At the DFT-LDA level, SrBiFeMnO6 (space group R3, no. 146) (-1.5% strain applied along the [0001] axis) shows a maximum atom-resolved spin moment of 3.765 μB.
At the r2SCAN meta-GGA level, FeBC (space group P-6m2, no. 187) shows a net magnetization of 0.95 μB per atom.
According to DFT (PBE), ordered In0.6Al0.4As0.4Sb0.6 (space group Imm2, no. 44) (-2% strain applied along the [001] axis) has an energy relative to the unstrained structure of 1.718 meV atom⁻¹ and a uniaxial stress (tension positive) of -0.861 GPa.
According to DFT-LDA, C54 TiSi2 (external pressure of 6 GPa) has a near-Fermi-level density of states (DOS, window half-width ≈ 0.2 eV) of 0.350 states/eV per atom.
At the RPBE level, ordered Sn0.25Ge0.75 (space group P-3m1, no. 164) (under biaxial strain of +0.8% in the (0001) plane) shows an energy relative to the unstrained structure of 1.183 meV atom⁻¹ and a ⟨σ_∥⟩ (tension positive) of 0.893 GPa.
According to PBEsol+D3(BJ), AgAlO2 (space group P63/mmc) (+1.5% biaxial strain in the (0001) plane) (remark: doubtful) has a reciprocal of the direction-averaged inverse hole effective mass of 2.260 m_0.
At the SevenNet-l3i5 (machine-learned potential) level, MnB2 (space group P6/mmm) (+1.5% biaxial strain in the (0001) plane) shows an energy relative to the unstrained structure of 3.972 meV atom⁻¹ and a ⟨σ_∥⟩ (tension positive) of 5.558 GPa.
According to DFT-LDA, CaHgOS (space group P63mc, no. 186) (under biaxial strain of +1.6% in the (0001) plane) has a theoretical electronic band gap of 0.70 eV.
At the PW91 level, a sheet of W3MoS7Te (+2.4% biaxial strain in its plane) shows a reciprocal of the direction-averaged inverse hole effective mass of 1.743 m_0.
At the PBE+D4 level, ordered In0.25Al0.75P0.25As0.75 (space group Pm, no. 6) (-2.4% strain applied along the [001] axis) shows an electron band mass of 0.28 m_0.
According to AM05, B20 NiSi (+1.5% strain applied along the [110] axis) has a volume of 11.1 Å³/atom. Experimentally, unstrained NiSi (Pnma) has a volume of 12.09 Å³/atom (diffraction).
According to DFT (PBEsol), NiCu2Al (space group R-3m, no. 166) (+1.5% strain applied along the [0001] axis) has a volume of 12.0 Å³/atom.
According to PET-OMAD-S (machine-learned potential), NaAgHgTe2 (space group P-4m2, no. 115) (remark: without LO-TO splitting) has an ω_max(Γ) of 197 cm⁻¹.
At the DFT (PBE) level, EuPbS2 (space group R-3m, no. 166) (under biaxial strain of -1.5% in the (0001) plane) shows a relative change in the (0001) interplanar spacing of 1.426 %.
At the DFT (PBEsol) level, ZrSe (space group P63/mmc, no. 194) shows a D_calc of 7.328 g/cm³, a ⟨d_NN⟩ of 2.725 Å, a cell parameter a of 3.475 Å, a c of 7.376 Å and a ⟨d_NN⟩ (Zr site, 6-fold coordination) of 2.725 Å.
At the r2SCAN meta-GGA level, Ba3WO6 (space group R-3, no. 148) ((0001)-plane biaxial strain: +1.6%, cell clamped out of plane) shows an energy relative to the unstrained structure of 5.056 meV atom⁻¹ and a ⟨σ_∥⟩ (tension positive) of 2.973 GPa.